First-principles data

When F12PdV2 (space group R-3) is calculated with r²SCAN+U+rVV10, the sliding barrier ΔE_slide is 1.45 meV Å⁻². We ran r2SCAN meta-GGA on FO35Pb12TcTi11 (space group Fmm2) and found that its density ρ is 7.61 g/cc, its decomposition energy (negative if stable) is 21 meV per atom and its cohesive energy is 5.66 eV per atom. When the (113) face of AlGeW (space group Fdd2) is calculated with r2SCAN meta-GGA, the γ_surf is 1.86 J m-2. We ran r2SCAN meta-GGA on Pd2TiZn (space group Fm-3m) and found that its enthalpy of formation is -0.60 eV per atom. We ran r2SCAN meta-GGA on CaInN (space group P4/nmm) (wavelength: 633, thickness: 10) and found that its CIE b* is 8, its C* is 8, its α_sol (flat surface) is 47 %, its luminous transmittance in daylight (10 nm film) is 57 %, its bandwidth of hyperbolic dispersion is 1.49 eV and its polarization contrast in reflectance at 633 nm is 9 points. We ran HSE06 hybrid DFT on V2O5 (space group Pmmn) and found that its volume is 13.8 Å^3/atom. In experiments on it, the volume is 12.65 Å³/atom (diffraction). When BaHfKNO5W (space group Imm2) is calculated with r2SCAN meta-GGA, the density ρ is 7.65 g/cc, the decomposition energy (negative if stable) is 39 meV per atom and the cohesive energy is 6.31 eV per atom. We ran r²SCAN+rVV10 on CsRbAg (space group R3m) and found that its density ρ is 2.77 g/cc, its decomposition energy (negative if stable) is 168 meV per atom, its cohesive energy is 1.43 eV per atom and its DOS at EF is 0.67 per eV per atom. We ran r2SCAN meta-GGA on Mg4N6Ti3 (space group R3) and found that its magnetization M is 0.00 μB per atom. When the (112) face of Cu2LiS4Sb (space group I-42m) is calculated with r²SCAN+rVV10 (remark: may be polar), the γ_surf is 0.55 J m-2. When PrB2C2 (space group P4/mbm) is calculated with r2SCAN meta-GGA, the density ρ is 5.47 g/cc, the decomposition energy (negative if stable) is -99 meV per atom and the DOS at EF is 0.19 per eV per atom. We ran r2SCAN meta-GGA on the (11-1) surface of Ti5Al7 (space group C2/m) and found that its work function φ is 4.41 eV.